compound, symmetry, case, theory, remark, result, experimental value
Ge1 Ir1 Ru1 Si1, "P4mm, No. 99", -, PBEsol, -, lowest ω_opt(Γ) (< 0 if imaginary) 52.23 cm^-1, -
Ge2 Mg1 O6 Zn1, "R3, No. 146", -, SevenNet-l3i5 (machine-learned potential), -, "elastic modulus C44 47.17 GPa; polycrystalline Poisson's ratio ν (Hill average) 0.309; speed of sound (longitudinal, polycrystalline) 6.886 km s⁻¹; transverse acoustic velocity vT in polycrystalline form 3.622 km s⁻¹; Debye temperature ΘD from the average sound velocity 555.6 K", -
alpha-Sr₃P₂O₈, -, "+2% [112̄0] uniaxial strain, lateral dimensions fixed", LDA, -, calculated lowest direct band-gap energy E_dir 5.508 eV, -
L12 lanthanum tristannide, "Pm3̄m, No. 221", -, LDA, without LO-TO splitting, highest optical phonon frequency at Γ 150 cm^-1, -
WC-type molybdenum mononitride, -, -, LDA, -, electronic density of states near the Fermi level (within about 0.2 eV) 0.524 states/eV per atom; average vF 6.434 10⁵ m/s; energy per atom referenced to the P63mc structure 101.0 meV atom⁻¹, -
Co3 Cu3 Ni1 Zn1, "P6̄m2, No. 187", P = 6 GPa, r2SCAN, -, total magnetic moment per atom 0.69 Bohr magnetons per atom, -
CdHgSSe, Pmm2, -, vdW-DF-cx, doubtful: the gap is so narrow that the bands may be crossed or inverted, calculated lowest direct band-gap energy E_dir 0.097 eV, -
B2 Fe6 Ni1 Y3, "P6₃/mmc, No. 194", -, PBE, -, cell volume per atom 13.7 Å3/atom, -
ordered Sn₀.₁₂₅Ge₀.₁₂₅Si₀.₇₅, "R3m, No. 160", under biaxial strain of +1.2% in the (0001) plane, PBE, -, lowest ω_opt(Γ) (< 0 if imaginary) 89.90 cm^-1, -
Ge1 N3 O2 Y3, "Fmm2, No. 42", -, HSE06@PBE, -, calculated band gap 3.57 eV, -
TiRh2CuAl8, Cmmm, +1.5% uniaxial strain along [001], PBE, -, calculated band gap 0.00 eV, -
Hf1 O8 Ti2 Zr1, "Pm, No. 6", -, MACE-MPA-0 (machine-learned potential), -, cell volume per atom 11.2 Å3/atom, -
alpha-CsCl, Pm-3m, -, PET-MAD-S 1.6 (machine-learned potential), -, cell volume per atom 35.5 Å3/atom, volume 34.84 Å³/atom (diffraction)
BiSbSTe2, -, "sheet, +0.5% biaxial strain in its plane", PBE, "doubtful: the k-points may have missed a band edge, or a crossing of bands", calculated band gap 0.76 eV, -
ruthenium dioxide (RuO₂), "P4₂/mnm, No. 136", -, PET-OMat-S (machine-learned potential), -, cell volume per atom 10.6 Å3/atom, volume 10.46 Å³/atom (diffraction)
α-quartz germanium dioxide, -, under biaxial strain of +3% in the (0001) plane, PBEsol, -, strain energy 4.091 meV atom⁻¹; mean in-plane normal stress in the tension-positive convention 1.842 GPa, -